## Ru3Mo3Ni2 (space group P4mm), on the lattice of W3Mo3Ni2
MACE-MPA-0 (machine-learned potential) results
Hill shear modulus: 84.77 GPa
E_Hill: 222.0 GPa
elastic tensor component C11: 277.8 GPa
elastic tensor component C12: 149.8 GPa
elastic tensor component C13: 151.6 GPa
elastic tensor component C33: 285.8 GPa

## HfWO4 (space group I4_1md, tetragonal), on the lattice of IrWO4
TPSS results
electronic DOS in a window of about ±0.4 eV centered on the Fermi energy: 0.370 states/eV per atom

## Pb2ZnWO6 (space group I4/m, tetragonal), at 6 GPa
SevenNet-0 (machine-learned potential) results
average volume per atom: 13 Å³ per atom

## MgV2O4 (space group Cmcm, orthorhombic), no spin
BEEF-vdW results
remark: doubtful: it includes the strain energy of another functional's geometry
total energy referenced to the ferromagnetically initialised calculation: 216.2 meV per V atom

## CrFe2Ru (space group P4mm)
LDA results
remark: not the ground state; doubtful: it includes the strain energy of another functional's geometry
relative energy vs. the I4/mmm polymorph: 111.1 meV per atom

## SnNi3S4 (space group P-43m, cubic)
r²SCAN results
ΔHf: -0.1 eV per atom

## CO2 (space group Pbcn), -1.5% biaxial strain in the (100) plane
rVV10 results
remark: without LO-TO splitting
ω_max(Γ): 2311 cm-1
experiment: CO2 (alpha-CO2 (cubic), Pa-3): highest zone-centre phonon = 2344 cm⁻¹ (film, 65 K, infrared transmission spectroscopy)

## KCl3 (space group R-3m, rhombohedral)
GGA-PBEsol results
ΔHf: -1.1 eV per atom

## InHSe (space group P-1)
PBEsol+D3 results
calculated Eg^dir: 1.296 eV

## Mg4ZnCdS6 (space group C2)
r²SCAN results
average volume per atom: 18 Å³ per atom

## TaMoCo (space group I4mm, tetragonal)
GGA-PBEsol results
mass density: 12.78 g/cm^3
mean nearest-neighbour distance: 2.633 angstrom
lattice parameter along the a axis: 3.146 angstrom
c: 8.813 angstrom
mean distance between the tantalum site and the 11 closest atoms: 2.769 angstrom

## Ca2GeSe4 (space group Cmmm, orthorhombic)
HSEsol results
calculated Eg^dir: 0.355 eV

## beta-quartz-type AlPO4, -2% biaxial strain in the (0001) plane
r²SCAN results
out-of-plane strain normal to (0001): 2.463 %

## Ag5FCl4 (space group I4/mmm), -1.2% biaxial strain in the (001) plane
GFN1-xTB (tight binding) results
calculated band gap Eg: 1.4 eV

## Na2AlH5 (space group P4/mmm, tetragonal)
r2SCAN0 results
calculated Eg^dir: 4.288 eV

## KAgC2N2 (space group R-3m, rhombohedral)
RS-DDH results
calculated Eg^dir: 6.609 eV
median optical transition energy: 12.14 eV

## AlB2Sb3 (space group P6_3mc, hexagonal)
r²SCAN results
R at 589 nm: 35.89 %
index of refraction n for 589 nm light: 3.968
optical constant k at λ = 589 nm: 0.281
index of refraction n for 193 nm light: 1.227
optical constant k at λ = 193 nm: 2.728

## Bi3GaS3Te3 (space group Pm), +1.2% biaxial strain in the (001) plane
r2SCAN+rVV10 results
calculated band gap Eg: 0.7 eV

## Cu3Ni3Sn2 (space group Pm, monoclinic), -1.2% biaxial strain in the (010) plane
GGA-PBEsol results
average volume per atom: 13 Å³ per atom

## Hf2MnCo3 (space group R-3m), -1.5% biaxial strain in the (0001) plane
LDA results
remark: doubtful
average volume per atom: 13 Å³ per atom

## Cs2TiClBr5 (space group I4mm), on the lattice of Cs2HfClBr5
PET-MAD-S 1.6 (machine-learned potential) results
elastic tensor component C44: 6.34 GPa
Voigt-Reuss-Hill Poisson ratio ν_VRH: 0.245
polycrystalline longitudinal sound velocity: 2.024 km s⁻¹
transverse wave speed cT in a polycrystalline solid: 1.177 km s⁻¹
ΘD (elastic): 118.2 K

## anatase TiO2, +2.25% shear strain between [001] and [110]
vdW-DF-cx results
remark: doubtful
direction-averaged hole mass mh (harmonic mean): 1.411 m_0
experiment: unstrained TiO2 (anatase, I41/amd): hole mass = 0.8 m_e (298 K)

## ZnSe (space group P63/mmc)
r²SCAN results
average volume per atom: 19 Å³ per atom
experiment: ZnSe (F-43m): volume = 22.55 Å³/atom (diffraction)

## InAl3BAs5 (space group Cm, monoclinic)
MACE-MPA-0 (machine-learned potential) results
frequency of the lowest Γ-point optical mode (negative values denote imaginary frequencies): 62.16 cm-1

## wurtzite-stannite Cu2CdSiS4, at 5 GPa
GGA-PBEsol results
average volume per atom: 18 Å³ per atom
experiment: Cu2CdSiS4 (Pmn21) at ambient pressure: volume = 19.24 Å³/atom (diffraction)

## LaPt4CuGa2 (space group C2/m, monoclinic), +1.5% biaxial strain in the (001) plane
r²SCAN results
calculated band gap Eg: 0.0 eV

## BaAu2SnSeO3 (space group P1, triclinic)
SevenNet-0 (machine-learned potential) results
bulk modulus K: 25 GPa

## Cs2AgLaCl6 (space group Fm-3m)
GGA-PBEsol results
remark: without LO-TO splitting
ω_max(Γ): 288 cm-1

## Ti3InO (space group Cmcm, orthorhombic)
LDA results
electronic DOS in a window of about ±0.2 eV centered on the Fermi energy: 0.626 states/eV per atom

## Cd2Zn2SSe3 (space group P3m1, trigonal)
GGA-PBEsol results
lattice parameter along the a axis: 4.086 angstrom
c: 13.50 angstrom
mass density: 5.313 g/cm^3
mean nearest-neighbour distance: 2.464 angstrom

## fcc Ar (space group Fm-3m), +0.8% biaxial strain in the (111) plane
r2SCAN+D3(BJ) results
CBM effective mass: 0.57 m_0
experiment: unstrained Ar (solid, Fm-3m): electron mass = 0.45 m_e (from Wannier series of CH3I impurity, impurity exciton spectra)

## CaLaIr4As4 (space group P4/mmm, tetragonal)
PET-MAD-S 1.6 (machine-learned potential) results
average volume per atom: 19 Å³ per atom